Compound & Space group & System & Functional & Remark & Result & lab value \\
\hline
Ge7Si6C3 & R3m & at 3 GPa & MACE-MPA-0 (machine-learned potential) & - & mean atomic volume 17.3 Å3/atom & - \\
monoclinic Ba$_{2}$Sc$_{2}$O$_{5}$ & No. 12 & using the Sr$_{2}$Sc$_{2}$O$_{5}$ cell parameters & DFT (r2SCAN) & doubtful & direction-averaged hole mass m$_{h}$ (harmonic mean) 1.520 m_e & - \\
GeBiSbS$_{4}$ & - & two-dimensional (2D) nanosheet & HSE06@PBE & - & theoretical minimum direct band gap 1.181 eV & - \\
rhombohedral CaIn$_{2}$BaCl$_{6}$ & No. 146 & - & AM05 & - & mean atomic volume 33.8 Å3/atom & - \\
RuGe & P63/mmc & started as wurtzite & DFT (r2SCAN) & - & mean atomic volume 18.4 Å3/atom & - \\
Ta2WVS8 & Imm2 & at 1 GPa & r2SCAN+D3(BJ) & - & mean atomic volume 18.2 Å3/atom & - \\
monoclinic Mn$_{2}$Ru$_{5}$RhGa$_{4}$ & No. 8 & (010) biaxial strain, ε = +2% & PBEsol+DMFT & not the ground state & long-time d-shell moment in the paramagnet (maximum over sites) 3.091 Bohr magnetons; largest instantaneous d-electron local moment 3.369 Bohr magnetons & - \\
tetragonal LaVO4 & I41/amd & +2.25% biaxial strain in the (001) plane & hybrid DFT (HSE06) & - & theoretical electronic band gap 4.70 eV & unstrained LaVO4 (monoclinic monazite, P21/c): band gap 3.5 eV (powder) \\
orthorhombic Y$_{5}$N$_{3}$O$_{3}$ & No. 25 & - & evGW0@r2SCAN & - & theoretical electronic band gap 3.37 eV & - \\
scheelite CaWO$_{4}$ & - & (100) biaxial strain, ε = +3% & DFT (r2SCAN) & - & direction-averaged hole mass m$_{h}$ (harmonic mean) 2.201 m_e; strain energy 8.786 meV per atom; half-trace of the in-plane stress tensor (compression negative) 3.814 GPa & - \\
wurtzstannite Cu$_{2}$ZnSnS$_{4}$ & - & - & PET-OMat-S+D3(BJ) (machine-learned potential) & - & mean atomic volume 19.5 Å3/atom & Cu2ZnSnS4 (I-4): volume 20.02 Å³/atom (293 K, diffraction) \\
Ti3Ir & Immm & - & DFT (LDA) & - & density of electronic states g(E) within roughly 0.2 eV on either side of the Fermi level 1.092 states/eV per atom; Fermi-surface average of v$_{F}$ 2.702 10⁵ m/s & - \\
Ga2AlAs2Bi & P3m1 & on the lattice of Ga2AlAs2Sb & DFT (r2SCAN) & - & G$_{H}$ 35.85 GPa; Hill-averaged Young's modulus 91.62 GPa; C11 121.2 GPa; C12 47.20 GPa; C13 33.54 GPa; C33 148.3 GPa & - \\
SnWSSe3 & Pm & - & r2SCAN+rVV10 & - & density of electronic states g(E) within roughly 0.2 eV on either side of the Fermi level 0.226 states/eV per atom & - \\
InCuRbF6 & P-31c, No. 163 & - & PBEsol+DMFT & - & long-time d-shell moment in the paramagnet (maximum over sites) 0.961 Bohr magnetons; largest instantaneous d-electron local moment 0.981 Bohr magnetons & - \\
CrSi & Pm-3m & - & revTPSS & - & mean atomic volume 11.8 Å3/atom & CrSi (P213): volume 12.33 Å³/atom (diffraction) \\
tetragonal CoPt$_{2}$Pd & No. 123 & ferromagnetic alignment & PBEsol+SOC & - & magnetization M 0.67 Bohr magnetons per atom & - \\
monoclinic CoCuInSb & No. 10 & +1.6% strain along [010], no Poisson relaxation & MACE-MPA-0 (machine-learned potential) & - & strain energy 1.869 meV per atom; uniaxial stress (+ tensile, − compressive) 2.031 GPa & - \\
K3TaSeTe3 & R3m & +0.5% uniaxial strain along [0001] & MACE-MPA-0 (machine-learned potential) & - & strain energy 0.071 meV per atom; uniaxial stress (+ tensile, − compressive) 0.113 GPa & - \\
trigonal TlGaSTe & No. 156 & (0001) biaxial strain, ε = +2% & HSE06+D3(BJ) & - & density of electronic states g(E) within roughly 0.2 eV on either side of the Fermi level 0.041 states/eV per atom & - \\
trigonal Fe$_{2}$S$_{3}$ & No. 163 & - & hybrid DFT (HSE06) & - & mean atomic volume 15.2 Å3/atom & - \\
tetragonal Hf$_{2}$Ir$_{2}$Zn & No. 127 & - & DFT (PBEsol) & - & ΔH$_{f}$ -0.64 eV atom⁻¹ & - \\
rhombohedral Mg$_{2}$Cd$_{2}$S$_{3}$Se & No. 160 & - & DFT (PBEsol) & without LO-TO splitting & maximum zone-center phonon frequency (no LO-TO splitting) 363 cm^-1 & - \\
monoclinic Mo$_{3}$Si$_{5}$Ge & No. 5 & - & hybrid DFT (HSE06) & - & electron effective mass m* 0.42 m_e & - \\